First-principles data

titanium monoarsenide (P6₃/mmc, no. 194), under uniaxial strain of -1.5% in the [1-100] direction
functional: PET-MAD-S 1.6 (machine-learned potential)
atomic volume: 17.2 Å^3/atom

ordered Hf₀.₅Zr₀.₅N (P4/mmm, no. 123)
functional: MS2
formation energy from the elements: -1.86 eV/atom

PtIrGe₂ (Pmc2₁, no. 26), (001) biaxial strain, ε = +1.6%
functional: PET-OMat-S (machine-learned potential)
total energy per atom referenced to zero strain: 5.204 meV/atom
average in-plane normal stress (+ tensile, − compressive): 3.068 GPa

SiO2 (Cc), -2.4% uniaxial strain along [010]
functional: r2SCAN
atomic volume: 14.6 Å^3/atom
measured: unstrained SiO2 (Cc): volume = 14.74 Å³/atom (diffraction)

NbW₃Mo₂ (Amm2, no. 38), under uniaxial strain of +2.25% in the [010] direction
functional: rSCAN
remark: doubtful: the k-mesh, or the interpolation on it, may be too coarse
DOS near E_F (about ±0.2 eV): 0.419 states/eV per atom

Pb₄SnSeTe₄ (Imm2, no. 44), under uniaxial strain of +1.2% in the [001] direction
functional: GFN1-xTB (tight binding)
atomic volume: 28.3 Å^3/atom

SiSn (Imm2)
functional: PBE
D_calc: 4.156 g/cm3
average nearest-neighbour interatomic distance: 2.502 Å
length of lattice vector a: 4.285 Å
b-axis lattice constant: 7.415 Å
lattice parameter c: 7.384 Å
average nearest-neighbor distance at the 4-coordinate Sn site: 2.692 Å

hexagonal delafossite YCuO₂, at 3 GPa
functional: LDA
calculated minimum direct band gap: 2.771 eV

IrCoNi₂Si₄ (Pm, no. 6)
functional: BLYP
formation energy from the elements: -0.39 eV/atom

hcp zinc metal (P6₃/mmc, no. 194), ε = +2% along [0001], all other strain components zero
functional: PBE
remark: without LO-TO splitting
highest phonon wavenumber at q = 0 (without LO–TO splitting): 119 cm⁻¹
measured: unstrained Zn (hcp, P63/mmc): highest zone-centre phonon = 4.57 THz (80 K, Γ3+ mode)

CsTlTiBr6 (P3m1)
functional: PET-MAD-S 1.6 (machine-learned potential)
lowest q = 0 optical phonon frequency ν_opt (minus sign if imaginary): 19.91 cm⁻¹

HfZrS4 (P2/m)
functional: PBE0@PBE
calculated energy band gap: 2.28 eV

Bi2TiAlO6 (I4/m), at 6 GPa
functional: LDA
atomic volume: 10.8 Å^3/atom

LiSb (P4/mmm)
functional: r2SCAN
elastic Debye temperature θ_D: 219.8 K

ordered BaZr₀.₅Ti₀.₅O₃ (Fm-3m, no. 225), at 20 GPa
functional: HSE06
calculated minimum direct band gap: 4.014 eV

MoCoNi₂ (F-43m, no. 216)
functional: r2SCAN
remark: doubtful
atomic volume: 11.9 Å^3/atom